Formula & Symmetry & Theory & Remark & Magnetic moment per atom [μ_B/atom] & lab value \\
\hline
ScNbSi & P4/nmm & r2SCAN & the magnetic order is undecided & 0.20 & - \\
Nd3PS2 & #71 & r2SCAN & 4f moments left out & 0.00 & - \\
CaAg10Al2 & Fmmm & r2SCAN & - & 0.00 & - \\
Ag2HgGeS4 & #33 & r2SCAN & - & 0.00 & - \\
Ca2SiO4 & #227 & HSE06 & - & 0.00 & - \\
Hf2PtCu & Fm-3m & r2SCAN & - & 0.00 & - \\
Ta3Se2 & #139 & rev-vdW-DF2 & - & 0.00 & - \\
Ga2Sn2S5 & #33 & r2SCAN & - & 0.00 & - \\
SrZnAsF & #129 & HSE06 & - & 0.00 & - \\
Sc3Pd7Si4 & #12 & r2SCAN & - & 0.00 & - \\
Ca7Bi3O2 & #65 & r2SCAN+rVV10 & - & 0.00 & - \\
LaTiOSe2 & #12 & r2SCAN & - & 0.00 & - \\
ErOsGa3 & #221 & r2SCAN & 4f moments left out & 0.00 & - \\
Ca2Rh3Ga & #166 & r2SCAN & - & 0.00 & - \\
YHf2N3 & #139 & r2SCAN & - & 0.00 & - \\
Ac3N2 & #166 & r2SCAN & - & 0.00 & - \\
Bi6ZrO12 & #148 & HSE06 & - & 0.11 & - \\
TeSe & #1 & rev-vdW-DF2 & - & 0.00 & - \\
La2PbHO & #119 & r2SCAN+rVV10 & - & 0.00 & - \\
ilmenite-type TiSnO3 & - & HSE06+D3 & - & 0.00 & - \\
Zr2Al4C5 & #166 & r2SCAN & - & 0.00 & - \\
low-temperature argyrodite Cu8GeS6 & - & r2SCAN & - & 0.00 & - \\
MnFe4Si3 & Im-3m & r2SCAN & - & 0.38 & MnFe4Si3 (alloy, P63/mcm): saturation moment per atom = 0.9523 μB (20 K, vibrating-sample magnetometry) \\
SrRh3As2 & Imma & r2SCAN & - & 0.00 & - \\